crystal  space group  case  theory  cell volume per atom [Å³/atom]  observed
SnSi5  I-4m2  at 1.5 GPa  GGA-PBEsol  21.8  -
cubic VRu3B  Pm-3m  -  SevenNet-0 (machine-learned potential)  13.1  -
hexagonal HfTe  P-6m2  -  HSE06  23.2  -
monoclinic La2IrAg  P21/m  -  PET-OMat-S (machine-learned potential)  27.2  -
rhombohedral barium bismuth oxide  -  [0001] axis strained uniaxially by +1.6%  LDA  16.2  unstrained BaBiO3 (R-3): volume = 16.52 Å³/atom (diffraction)
tetragonal MnAlSn  I4mm  -  WC  15.2  -
orthorhombic SrNi2SiGe  Fmm2  -  GGA-PBEsol  16.7  -
AgH2N  P-421m  -  LDA  8.4  -
cubic Sn4BN3  Pm-3m  -  AM05  13.7  -
rhombohedral ordered Hg0.25Zn0.75S0.75Te0.25  R3m  [1-100] axis strained uniaxially by +0.8%  GGA-PBEsol  22.6  -
monoclinic Co2NiAl3  C2/m  (001) plane strained biaxially by -1.5%  r²SCAN+rVV10  11.6  -
In6P2As3Sb  P3m1  -  r²SCAN  28.6  -
In2GaBSb2As2  Pmm2  -  r²SCAN  25.9  -
cubic Zr2MoAu  Fm-3m  -  r²SCAN  19.1  -
LuScIn2N4  I4/mmm  at 8 GPa  GGA-PBEsol  11.9  -
Ni4AgAl5  P4/mmm  -  PET-OMat-S (machine-learned potential)  12.9  -